| Formula | Symmetry | Case | Functional | V/N [Å3/atom] | experiment |
|---|---|---|---|---|---|
| cubic double perovskite Ba₂ScTaO₆ | - | - | PBEsol | 13.7 | - |
| antifluorite lithium telluride | - | (001) plane strained biaxially by -1.5% | r2SCAN | 22.5 | unstrained Li2Te (Fm-3m): volume = 22.93 Å³/atom (diffraction) |
| AgICl₆ | Fm3̄m | - | PBEsol | 32.6 | - |
| Hf₃WN₄ | Cmmm | - | r2SCAN+rVV10 | 11.1 | - |
| ordered Ti₄FeZn₀.₅Cd₀.₅ | I4/mmm | - | HISS | 15.5 | - |
| MgBe₂SeS₂ | Cc | - | SG4 | 17.5 | - |
| Ta₃Nb₃CN₂ | P3m1 | - | BLYP | 14.3 | - |
| LaAgTe | P4/nmm | - | HISS | 30.0 | - |
| ordered Zn₀.₇₅Cd₀.₂₅Se₀.₂₅S₀.₅Te₀.₂₅ | Cm | - | Stillinger-Weber (force field) | 24.1 | - |
| Cd4Zn4S5Se3 | P3m1 | - | PBEsol | 23.0 | - |
| Au2CdSiSe2STe | Cm | - | PBEsol | 24.5 | - |
| fcc palladium | - | [110] axis strained uniaxially by +2.4% | LDA | 14.2 | unstrained Pd (Fm-3m): volume = 14.71 Å³/atom (diffraction) |
| ordered Ga₀.₅Al₀.₅P₀.₅Sb₀.₅ | Pmm2 | - | PBEsol | 24.3 | - |
| ZnAg₂SiTe₄ | I4̄2m | - | PET-OMat-S+D3(BJ) (machine-learned potential) | 29.4 | - |
| Li3ClI2 | Imm2 | - | WC | 27.8 | - |
| Cu₃Ge (copper germanide) | I4/mmm | - | vdW-DF-cx | 12.4 | - |